Calculated properties

* FePt in R3̄m: GGA-PBE net spin moment 1.6 μB per atom; vs measured: FePt (P4/mmm): net moment = 1.7 μB/atom
* Mn₃AlC in Pm3̄m, -2.4% uniaxial strain along [110]: GGA-PBEsol net spin moment 0.8 μB per atom; vs measured: unstrained Mn3AlC (Pm-3m): saturation moment per atom = 0.756 μB
* MoFeIr₂B₂ in Pmn2₁, +2% biaxial strain in the (010) plane, other dimensions held: GGA-PBEsol net spin moment 0.4 μB per atom
* CoNiAl₂ in P4/mmm: PW91 net spin moment 0.1 μB per atom
* CoAl2O4 in Fd-3m, -2.4% uniaxial strain along [110]: DFT-LDA net spin moment 0.0 μB per atom
* Cr₃CoS₄Br₄, ultrathin sheet, +2.4% uniaxial strain along a shortest lattice vector, other dimensions held: GGA-PBEsol net spin moment 0.8 μB per atom
* L12 MnNi₃ in Pm3̄m: GGA-PBE net spin moment 1.1 μB per atom; vs measured: saturation moment per atom = 1.1 μB (Cu3Au type, 0 K, ordered)
* Sr2AlFeO6 in P4/mmm: GGA-PBEsol net spin moment 0.3 μB per atom